Calculated properties

NaAgCdSe2 (space group P3m1) | GGA-PBEsol | bulk modulus K: 34 GPa
Rh3Sn (space group P63/mmc) | HSE (remark: doubtful: it includes the strain energy of another functional's geometry) | E_form: -0.42 eV atom⁻¹
Si2C (space group I41/amd), N substituting for C, 1 in 10 | r²SCAN | density of states within about 0.4 eV of the Fermi energy: 0.150 states/eV per atom
NbNi4Al (space group F-43m) | BEEF-vdW | calculated band gap: 0.00 eV
Sc6GeAs2Te3 (space group P-1), neutral Te-on-Sc antisite (next to 1 As, 2 Ge and 3 Te), 36-atom cell, from the pure elements | HSE (remark: doubtful: it includes the strain energy of another functional's geometry) | formation energy E_f: 3.42 eV
La2Pt3AgSi4 (space group P-4m2), germanium-on-silicon substitution (GeSi) (site 1 of 3), 12.5% Ge-doped | rVV10 | density of states within about 0.4 eV of the Fermi energy: 0.462 states/eV per atom
Ba2CePtO6 (space group Fm-3m), neutral missing cerium atom (VCe), cell size N_atoms = 40 | HSE | calculated largest gap near EF: 1.671 eV | calculated electronic gap between occupied and empty levels: 0.000 eV | maximum site-projected spin moment: 0.401 Bohr magnetons
TaAlSi (space group P3212) | GGA-PBEsol | cell volume per atom: 15.3 Å³ per atom
ScNi2Ge2 (space group I4/mmm) | SevenNet-l3i5 (machine-learned potential) | E_form: -0.60 eV atom⁻¹
Co3Pt4Ni (space group I4/mmm), (100) face, 3.8 Å thick layer | r²SCAN | mean nearest-neighbour (NN) spacing: 2.559 Å | film thickness t from the outermost nuclear positions: 1.918 Å | shortest interatomic distance d_min: 2.547 Å
YScAg4 (space group P4/mmm) | PET-OMAD-S (machine-learned potential) | bulk modulus K: 90 GPa
chalcopyrite copper indium diselenide, gadolinium-on-indium substitution (GdIn), substitution level 1/8 | GGA-PBEsol | length of lattice vector a: 5.783 Å | cell parameter along the c axis: 11.68 Å | average nearest-neighbor distance at the 4-coordinate dopant site: 2.742 Å | ΔV_atom/V_atom: 0.998 %
SnSSe (space group R3m) | r2SCAN+D3(BJ)-ATM | calculated largest gap near EF: 0.926 eV | calculated electronic gap between occupied and empty levels: 0.926 eV [lab value: SnSSe (alloy, P-3m1): band gap = 1.59 eV (nanostructure, diffuse reflectance)]
silicon monoselenide (space group Cmc21), two-dimensional crystal, 1 ML | rVV10 | conduction-band effective mass: 0.49 m_0
calcium diselenite (space group C2/c) | r²SCAN | E_form: -1.56 eV atom⁻¹
Gd2Pd6In (space group P-3m1) | GGA-PBEsol | bulk modulus K: 120 GPa
MgV2Cl6 (space group C2/m), neutral missing vanadium atom (Va_V), cell size N_atoms = 27 | r2SCAN+D3(BJ) (remark: not the ground state) | cell spin magnetic moment: 13 Bohr magnetons | maximum site-projected spin moment: 2.525 Bohr magnetons
GeBi4Te7 (space group P-3m1), Cd substituting for Bi (site 2 of 2), 1 in 12 | rVV10 | substitution energy E_sub: 0.48 eV
Y2AgSn (space group P4/mmm) | HISS | density of states within about 0.4 eV of the Fermi energy: 0.568 states/eV per atom
IrRh2Al8 (space group P1), neutral interstitial nitrogen (N_i), cell size N_atoms = 33 | mBEEF | density of states within about 0.4 eV of the Fermi energy: 0.290 states/eV per atom
Rh2Pt4In3Sn5 (space group Pm) | vdW-DF2 (remark: doubtful: it includes the strain energy of another functional's geometry) | ΔH_mix relative to RhPt2Sn4 (R-3m) and RhPt2In4 (R-3m): -14.99 meV/atom
Cu7In (space group Fm-3m), lithium-on-copper substitution (LiCu) (next to 10 Cu and 2 In), substitution level 1/28 | GGA-PBEsol | density of states within about 0.4 eV of the Fermi energy: 0.275 states/eV per atom
SnSiAs2S2 (space group P1) | r2SCAN+D3(BJ) (remark: doubtful: the cell and its end members may not have kept one structure) | ΔH_mix relative to SiAsS (P-1) and SnAsS (P-1): 5.737 meV/atom
half-Heusler TiPtGe (space group F-43m), Y substituting for Pt, 1 in 8 | r²SCAN | substitution energy E_sub: 6.71 eV